DFT results

PBE+D3 gives trigonal Hg8S3Se3Te2 (P3m1) an E_form of -0.3 eV per atom.

As measured, GaP (F-43m) has a volume of 20.24 Å³/atom (diffraction). revPBE gives 3C-gallium(III) phosphide a V/N of 22 Å^3/atom.

DFT (PBE) gives CsNaF2 (R-3m) (+1.5% biaxial strain in the (0001) plane) a static εr of 14.

SevenNet-0 (machine-learned potential) gives monoclinic Sn3GeSi2N8 (Pm) (under biaxial strain of -0.75% in the (001) plane) a strain energy Es of 0.829 meV/atom and a half-trace of the in-plane stress tensor (compression negative) of -1.256 GPa.

DFT (PBE) gives trigonal MgZn3Te4 (P3m1) a V/N of 31 Å^3/atom.

PBEsol+D3(BJ) predicts that trigonal In2AlN2Sb (P3m1) has a mean density of states in a window of roughly ±0.2 eV centred on EF of 0.223 states/eV per atom.

When CuO (C2/c) is measured, the formation enthalpy is -156 kJ/mol (298 K, NIST-JANAF thermochemical tables). MACE-MPA-0 (machine-learned potential) predicts that NaCl-type copper(II) oxide has an E_form of -0.6 eV per atom.

SCAN gives rhombohedral TaRuCN (R3m) a calculated band gap of 0.4 eV.